r2SCAN0 predicts that CrF2 (P2_1/c, No. 14) has a calculated minimum vertical gap between the valence and conduction bands of 5.08 eV.
vdW-DF2 predicts that chalcopyrite AgGaS2 has a formation energy of -0.6 eV/atom. Experiment gives it a formation enthalpy of -302.8 kJ/mol (298 K, EMF).
r2SCAN gives GaMo4S8 (F-43m, No. 216) a formation energy of -0.9 eV/atom.
HLE17 predicts that minium (Pb3O4) (at the r2SCAN geometry) has a calculated band gap Eg of 1.6 eV. Experiment gives it a band gap of 2.14 eV (red lead).
PBE+U gives Li3NiCoMnO6 (C2) (remark: the highest polar mode's) a zone-center TO phonon frequency of 562 cm⁻¹.
PBE gives Re2Al (I4/mmm, No. 139) an a of 2.999 angstrom and a c-axis length of 9.646 angstrom. Experiment gives it a = 2.98, c = 9.58 Å (powder).
rVV10 predicts that WAl4 (Cm, No. 8) has a formation energy of -0.1 eV/atom.
HSE06 predicts that Cu3N (Pm-3m, No. 221) has a calculated band gap Eg of 1.0 eV. Experiment gives it a band gap of 1.75 eV.
B3LYP gives LuNi (Pnma, No. 62) a volume per atom of 19 Å³/atom.
rev-vdW-DF2 gives scacchite (MnCl2) (R-3m, No. 166) a volume per atom of 22 Å³/atom.
B3LYP gives Ta4AlC3 MAX phase a shear modulus (isotropic average) of 147 GPa, an E_iso of 365 GPa, an orientation-averaged Poisson's ratio of 0.243, a c11 of 436 GPa, a c12 of 157 GPa and a c13 of 149 GPa. In the lab, it shows a shear modulus of 132 GPa, a Young's modulus of 324 GPa (β, 413 MAX phase) and a Poisson's ratio of 0.23 (β).
BLYP predicts that rock-salt SnTe (Fm-3m) (remark: of the electrons alone, at long wavelengths) has an optical index n of 6.18 and a linear birefringence of 0.000. Measurements on SnTe (Fm-3m) find a refractive index of 6.5.
BLYP gives Nb (Im-3m) an a of 3.351 angstrom. Measurements on it find a = 3.3 Å (bcc, 293 K).
AM05 predicts that η-Ti4Ni2O has a volume per atom of 12 Å³/atom. Experimentally, Ti4Ni2O (Fd-3m) has a volume of 12.98 Å³/atom (diffraction).
B3LYP gives hexagonal MgB2 an a of 3.077 angstrom and a c-axis length of 3.514 angstrom. Experimentally, MgB2 (P6/mmm) has a = 3.086, c = 3.524 Å (hexagonal AlB2-type, ceramic, X-ray diffraction).
PBE+D3 predicts that ZrSnS3 (Pnma, No. 62) (remark: without LO-TO splitting) has a highest phonon wavenumber at q = 0 (without LO–TO splitting) of 334 cm⁻¹. In the lab, ZrSnS3 (Pnma) shows a highest zone-centre phonon of 331.5 cm⁻¹ (single crystal, 5 K, Raman).